Calculated properties

Measurements on unstrained InCuS2 (I-42d) find a highest zone-centre phonon of 328 cm⁻¹ (infrared spectroscopy). We ran GGA-PBEsol on InCuS2 [P3m1] (on the lattice of YCuS2) (remark: without LO-TO splitting) and found that its ω_max(Γ) is 341 cm^-1.
When LaLu2Zn [P4mm] is calculated with HSE06 hybrid DFT, the wavenumber of the lowest-lying optical phonon at the Brillouin zone centre (negative if imaginary) is 69.11 cm^-1.